HSE gives Ga₃AlAs₂Sb₂ (space group Pmm2, no. 25) (using the Ga₃AlP₂Sb₂ cell parameters) a computed smallest direct gap of 0.986 eV.

GGA-PBEsol predicts that Mo₂W₃C₅ (space group Amm2, no. 38) has an average volume per atom of 10.2 Å3/atom.

PET-OMAD-S (machine-learned potential) gives HgZn₅Se₂Te₄ (space group P3m1, no. 156) a bulk modulus of 50 GPa.

r²SCAN predicts that Cs₂SnCl₂I₂ (space group I4/mmm, no. 139) (under biaxial strain of +1.6% in the (100) plane, other dimensions fixed) has a lowest Γ-point phonon frequency excluding acoustic modes (imaginary reported as negative) of -93.49 cm^-1.

HSE gives Cu₂InGaSe₄ (space group I4̄2m, no. 121) a computed VBM–CBM gap of 0.85 eV.

HISS predicts that RbCoSe₂ (space group I4̄m2, no. 119) (remark: without LO-TO splitting) has a maximum zone-center phonon frequency (no LO-TO splitting) of 276 cm^-1.

GGA-PBEsol gives Al₄PAs₃ (space group R3m, no. 160) an enthalpy of formation of -0.46 eV per atom.

HSE gives LiSrCuCl₅F (space group P1, no. 1) an average volume per atom of 21.8 Å3/atom.

LAK predicts that VPt (space group P4/mmm, no. 123) ((001) biaxial strain, ε = -2%) has a density of states N(E) averaged over approximately EF ± 0.2 eV of 0.602 states/eV per atom, an average electron speed at the Fermi level of 5.137 10⁵ m/s, a total energy per atom referenced to zero strain of 19.28 meV per atom and an average in-plane stress (tensile positive) of -10.81 GPa.

LDA+SOC gives FePdPt₂ (space group P4/mmm, no. 123) (-1.5% uniaxial deformation along [110]) a density of states N(E) averaged over approximately EF ± 0.2 eV of 1.210 states/eV per atom, a highest spin moment of any atom of 3.061 μB and a maximum magnitude of the site-projected orbital moment of 0.089 μB.

HSE predicts that W₃Mo₃Pt₂ (space group P4̄m2, no. 115) has a density of states N(E) averaged over approximately EF ± 0.2 eV of 0.650 states/eV per atom.

GGA-PBEsol gives LiAlI₄ (lithium tetraiodoaluminate) (space group I4̄, no. 82) ((100) biaxial strain, ε = -1.5%) a total energy per atom referenced to zero strain of 0.731 meV per atom and an average in-plane stress (tensile positive) of -0.206 GPa.

r²SCAN predicts that BaSrAlGa₃O₈ (space group P3, no. 143) has a low-frequency dielectric constant of 22.0.

LDA+SOC gives Au₃TaS₃Te (space group R3m, no. 160) a computed smallest direct gap of 0.899 eV.

AM05 gives InB₂AlSb₄ (space group R3m, no. 160) a density of states N(E) averaged over approximately EF ± 0.2 eV of 0.151 states/eV per atom.

TASK gives ScZnAlO₄ (space group R3m, no. 160) (-3.6% uniaxial deformation along [0001]) a computed VBM–CBM gap of 5.11 eV.

rVV10 predicts that Hf₂NbSe₆ (space group R3̄, no. 148) has a lowest Γ-point phonon frequency excluding acoustic modes (imaginary reported as negative) of 58.41 cm^-1.

HSE gives LaGeAl (space group P6₃/mmc, no. 194) (remark: doubtful) a density of states N(E) averaged over approximately EF ± 0.2 eV of 0.174 states/eV per atom.

GGA-PBEsol gives ZrPdNiSi2 (space group I-4m2) a bulk modulus of 180 GPa.

HSE gives BaCu₂GeSe₄ (space group I222, no. 23) ((001) biaxial strain, ε = -1.5%) a computed smallest direct gap of 1.187 eV, a total energy per atom referenced to zero strain of 2.427 meV per atom and an average in-plane stress (tensile positive) of -0.991 GPa. Measurements on unstrained BaCu2GeSe4 (P3121) find an optical gap of 1.91 eV (at an unstated temperature).

LDA gives LiLa₂AuO₂Se₂ (space group P4̄m2, no. 115) ((001) biaxial strain, ε = +0.8%) a total energy per atom referenced to zero strain of 0.950 meV per atom and an average in-plane stress (tensile positive) of 1.105 GPa.

HSE gives Pb₆S₅Se (space group P3̄m1, no. 164) (remark: doubtful) a harmonic mean of the directional hole effective masses of 0.145 m0.

GGA-PBEsol gives NaAu₃ZrTe₄ (space group P4̄3m, no. 215) an enthalpy of formation of -0.42 eV per atom.

SCAN predicts that CsLiS (space group R3̄m, no. 166) has a me* of 0.47 m0.

GGA-PBEsol predicts that CaMgAu2Al (space group F222) has a density of states N(E) averaged over approximately EF ± 0.4 eV of 0.465 states/eV per atom.

GGA-PBEsol predicts that HfZrMn₄ (space group F4̄3m, no. 216) (uniaxial [110] strain of +1%, laterally clamped) has an average nearest-neighbour interatomic distance of 2.581 Å, a min. Zr–1NN distance of 2.860 Å and a distance from zirconium to the furthest atom in its first coordination sphere of 3.006 Å.

HSE gives HfMoSi2C4 (space group P3m1) (+1% biaxial strain in the (0001) plane) an average volume per atom of 12.4 Å3/atom.

GGA-PBEsol gives Sc₄AsTe₃ (space group Cmmm, no. 65) an average volume per atom of 23.4 Å3/atom.

SOGGA gives Nb₅Ta (space group C2/m, no. 12) an average volume per atom of 17.4 Å3/atom.

r²SCAN gives KNaSe₆At₂ (space group R3, no. 146) an enthalpy of formation of -0.35 eV per atom.

r2SCAN+D3(BJ)-ATM gives SrCaO₂ (space group I4₁/amd, no. 141) a lowest Γ-point phonon frequency excluding acoustic modes (imaginary reported as negative) of 142.6 cm^-1, an average high-frequency dielectric constant of 3.530, a directionally averaged long-wavelength refractive index of 1.879 and a refractive index difference ne − no of 0.001.

GGA-PBEsol predicts that Ag2HgGeS3Se (space group Cm) has a bulk modulus of 58 GPa.